rhombohedral KIF2 (space group No. 166)
functional: PBE+D3(BJ)
effective mass of electrons: 2.46 mₑ

monoclinic CoPt3Ni4Si8 (space group No. 8), -1% axial strain in the [001] direction
functional: SevenNet-0 (machine-learned potential)
energy difference ΔE with respect to the unstrained lattice: 0.352 meV per atom
σ_uniaxial (tensile > 0): -0.828 GPa

cubic Rb4MoS4 (space group No. 215)
functional: PET-OMat-S (machine-learned potential)
lowest optical-branch frequency at the BZ center (negative for an imaginary mode): 37.20 cm-1

K2NiF4-type dicalcium silicate (space group No. 139)
functional: HSE06@PBE
computed direct band gap: 7.183 eV

RuFe2Pt (space group P4/mmm)
functional: RPBE
remark: not the ground state
net magnetization: 1.88 Bohr magnetons per atom

cubic PbNbO3 (space group No. 221)
functional: r2SCAN
atomic volume: 13.4 Å³ per atom

trigonal titanium disulfide (TiS2) (space group No. 164)
functional: PBE+D3(BJ)
atomic volume: 17.9 Å³ per atom
measured: volume = 19.14 Å³/atom (diffraction)

orthorhombic BaCaTi2O6 (space group No. 25)
functional: PBE
lattice constant a: 3.868 Å
lattice parameter b: 7.760 Å
calculated density: 4.660 g/cc
average nearest-neighbor distance: 2.018 Å

orthorhombic dicobalt silicide
functional: PBE
net magnetization: 0.23 Bohr magnetons per atom

spinel nickel germanate, (001) plane strained biaxially by +1.5%
functional: PBEsol
hole conductivity effective mass (directional harmonic mean): 1.609 mₑ
largest local spin magnetic moment μ_spin: 1.540 Bohr magnetons
energy difference ΔE with respect to the unstrained lattice: 3.807 meV per atom
average in-plane stress (tensile positive): 4.209 GPa
measured: unstrained Ni2GeO4 (spinel, Fd-3m): ordered moment = 2.2 μB (for Ni, neutron diffraction)

gamma′-Fe3PdN, (001) plane strained biaxially by +1.2%
functional: PBE
atomic volume: 11.7 Å³ per atom

rhombohedral BiAlO3 (space group No. 160), (0001) plane strained biaxially by +3%
functional: r2SCAN
lattice constant a: 5.530 Å
length of lattice vector c: 6.675 Å
calculated density: 8.000 g/cc
average nearest-neighbor distance: 1.958 Å
smallest first-neighbour distance of oxygen: 1.888 Å
lattice strain perpendicular to the (0001) planes: -0.624 %
measured: unstrained BiAlO3 (perovskite, R3c): density = 8.201 g/cm³ (from unit-cell volume)

Ge2SSe3 (space group C2)
functional: PBE
arithmetic mean of the Voigt and Reuss shear moduli: 11.03 GPa
isotropic Young's modulus in the Voigt–Reuss–Hill (VRH) scheme: 26.86 GPa
νH: 0.217
polycrystalline longitudinal sound velocity: 2.763 km s⁻¹
isotropic aggregate VS: 1.660 km s⁻¹

monoclinic CuInW2O8 (space group No. 3), +1% axial strain in the [001] direction
functional: PBEsol
computed direct band gap: 0.661 eV

monoclinic ZrW2MoN4 (space group No. 10)
functional: PBEsol
atomic volume: 10.4 Å³ per atom

TiWCO (space group R3m)
functional: PET-MAD-S 1.6 (machine-learned potential)
c11: 296.1 GPa
c12: 198.8 GPa
c13: 120.4 GPa
c33: 188.0 GPa
c44: -461.3 GPa

YScP2 (space group P4/mmm)
functional: MACE-MPA-0 (machine-learned potential)
lowest optical-branch frequency at the BZ center (negative for an imaginary mode): 113.5 cm-1

orthorhombic lutetium tantalate (LuTaO4) (space group No. 65)
functional: PBEsol
lowest optical-branch frequency at the BZ center (negative for an imaginary mode): -60.90 cm-1
ε∞ (isotropic average): 4.883
measured: LuTaO4 (M'-type fergusonite, P2/a, P2/c): electronic permittivity = 4.18 (ceramic, 300 K, infrared reflectivity fit)

h-tungsten(VI) oxide (space group No. 191)
functional: PBE0
computed electronic band gap: 2.21 eV
measured: WO3 (P6/mmm): band gap = 2.81 eV (nanostructure, UV-vis diffuse reflectance)

Si5GeN8 (space group Pm), -3% biaxial strain in the (001) plane
functional: PBE
remark: doubtful
effective mass of electrons: 0.84 mₑ

TaMoPt2 (space group Pmm2), on the lattice of WMoPt2
functional: LDA
DOS near EF (about ±0.2 eV): 0.432 states/eV per atom
Fermi velocity averaged over the Fermi surface: 5.514 10⁵ m/s

orthorhombic V3GeN (space group No. 63), at a pressure of 2.5 GPa
functional: PBEsol
DOS near EF (about ±0.2 eV): 0.749 states/eV per atom

trigonal InGa4AlSb6 (space group No. 156)
functional: PET-MAD-S 1.6 (machine-learned potential)
arithmetic mean of the Voigt and Reuss shear moduli: 27.49 GPa
isotropic Young's modulus in the Voigt–Reuss–Hill (VRH) scheme: 69.19 GPa
c11: 88.25 GPa
c12: 31.26 GPa
c13: 21.83 GPa
c33: 103.5 GPa

rhombohedral LiVSe2 (space group No. 166), at a pressure of 6 GPa
functional: r2SCAN
net magnetization: 0.50 Bohr magnetons per atom

ZnCdSc4Se8 (space group C2)
functional: PET-MAD-S 1.6 (machine-learned potential)
arithmetic mean of the Voigt and Reuss shear moduli: 9.98 GPa
isotropic Young's modulus in the Voigt–Reuss–Hill (VRH) scheme: 26.62 GPa
νH: 0.333
polycrystalline longitudinal sound velocity: 3.138 km s⁻¹
isotropic aggregate VS: 1.569 km s⁻¹
Debye temperature derived from elastic moduli: 170.7 K

rhombohedral Al2PAs (space group No. 160), at a pressure of 1.5 GPa
functional: PET-MAD-S 1.6 (machine-learned potential)
atomic volume: 21.3 Å³ per atom

S (space group P3121), +0.75% biaxial strain in the (0001) plane
functional: r2SCAN+D4
atomic volume: 25.6 Å³ per atom
measured: unstrained S (Fddd): volume = 25.32 Å³/atom (diffraction)

GeSi5C6 (space group P3m1), +1.5% uniaxial strain along [11-20]
functional: HSE06@PBE
computed direct band gap: 4.115 eV

Ti6GaBSb (space group P-6), -0.5% uniaxial strain along [0001]
functional: PBE
average Poisson strain: 0.136 %

cubic rubidium bromide (RbBr) (space group No. 221), (001) plane strained biaxially by +1%
functional: HSE06@PBE
computed electronic band gap: 5.53 eV
measured: unstrained RbBr (NaCl structure, Fm-3m): band gap = 7.2 eV

NaAgS (space group Pnma), at 2 GPa
functional: PBE
calculated density: 4.769 g/cc
average nearest-neighbor distance: 2.673 Å
distance from Na to its farthest first-shell neighbor: 3.181 Å
volumetric strain: -22.20 %

monoclinic HfW2TiO8 (space group No. 10)
functional: r2SCAN
DOS near EF (about ±0.4 eV): 0.520 states/eV per atom